Computed values

Cs₁₀Mo₆N₁₅ (R-3c) was studied in HSE, where its site magnetic moment (max.) equals 0.07 Bohr magnetons and its magnetic polarization J equals 0.02 T.
W2O5 (P2/m) was studied in r²SCAN+U, where its site magnetic moment (max.) equals 0.66 Bohr magnetons, its magnetic polarization J equals 0.00 T, its absolute value of the spin polarization at E_F equals 0.00 % and its energy of the lowest non-ferromagnetic order relative to the ferromagnetic state equals -11 meV per magnetic atom.
Within GGA-PBEsol, AgSnF6 (P-1) is found to have a site magnetic moment (max.) of 0.56 Bohr magnetons, a magnetic polarization J of 0.00 T and an energy of the lowest non-ferromagnetic order relative to the ferromagnetic state of -5 meV per magnetic atom.
Within r²SCAN, OY₄Zn₂ (C2/m) (remark: the magnetic order is undecided) is found to have a site magnetic moment (max.) of 0.13 Bohr magnetons, a magnetic polarization J of 0.14 T and an absolute value of the spin polarization at E_F of 3 %.
manganese gallate (MnGa₂O₄) (Imma) was studied in r²SCAN, where its site magnetic moment (max.) equals 4.11 Bohr magnetons, its magnetic polarization J equals 0.00 T and its energy of the lowest non-ferromagnetic order relative to the ferromagnetic state equals -58 meV per magnetic atom. As measured, MnGa2O4 (cubic, Fd-3m) has an ordered moment of 3.6 μB (for Mn, 4.2 K).
Within r²SCAN+U, orthorhombic perovskite sodium iron trifluoride is found to have a site magnetic moment (max.) of 3.44 Bohr magnetons, a magnetic polarization J of 0.00 T and an energy of the lowest non-ferromagnetic order relative to the ferromagnetic state of -26 meV per magnetic atom. In experiments on it, the ordered moment is 4.25 μB (for Fe, at 2 K, by neutron diffraction, on a powder).
Bi₃Ho₁₀Tl₃ (P-62m) was studied in r²SCAN+rVV10 (remark: 4f moments left out; the magnetic order is undecided), where its site magnetic moment (max.) equals 0.08 Bohr magnetons, its magnetic polarization J equals 0.03 T, its absolute value of the spin polarization at E_F equals 16 % and its energy of the lowest non-ferromagnetic order relative to the ferromagnetic state equals 2 meV per magnetic atom.
Within r²SCAN, B₂Fe₆Si (P-62m) is found to have a site magnetic moment (max.) of 2.77 Bohr magnetons, a magnetic polarization J of 1.72 T, an absolute value of the spin polarization at E_F of 32 % and an energy of the lowest non-ferromagnetic order relative to the ferromagnetic state of 145 meV per magnetic atom.